Simulation summary

Crystal & Symmetry & Case & Theory & Remark & net magnetization [μ_B/atom] & measured \\
\hline
Pd3CoPtNi5 & Pm & - & BEEF-vdW & - & 0.64 & - \\
BaIrSiO$_6$ & P312 & +4.5% [0001]/[11-20] shear strain & rev-vdW-DF2 & - & 0.17 & - \\
MnRh2Ga & Fm-3m & spins parallel & LDA & - & 1.03 & - \\
Pb$_2$Cu$_2$Cr$_2$TeS$_5$ & Pm & - & HSE06 & - & 0.50 & - \\
infinite-layer LaNiO$_2$ & - & uniaxially strained by +2.4% along [001], zero transverse strain & optPBE-vdW & - & 0.04 & - \\
Cs2LiCrBr6 & P-3m1 & spins 120° spiral & HSE06 & - & 0.00 & - \\
TiFe$_2$AlO$_6$ & P4/mmm & - & r2SCAN & - & 0.77 & - \\
Mn2IrO4 & P2/m & - & v2-sregTM & - & 1.29 & - \\
MnRh2Pb4 & P4/mmm & - & r2SCAN & not the ground state & 0.00 & - \\
Heusler FeCo$_2$Ga & - & - & PBEsol & - & 1.25 & saturation moment per atom = 1.292 μB \\
TiPtNiCd & I-4m2 & on the lattice of TiPtNiZn & LAK & - & 0.01 & - \\
HfZrV$_2$Se$_8$ & P2/m & pressure: 1 GPa & r2SCAN+D3(BJ) & - & 0.19 & - \\
RbPrS2 & R-3m & +1.5% biaxial strain in the (0001) plane & PBEsol+U+SOC & - & 0.48 & - \\
Co2RuNi2Al5 & P4mm & -4.5% uniaxial strain along [001], other dimensions held & N12 & - & 0.02 & - \\
Cs$_2$PuO$_2$F$_4$ & C2/m & - & PBEsol+SOC & - & 0.19 & - \\
ZrVS$_4$ & P-3m1 & - & HISS & - & 0.17 & - \\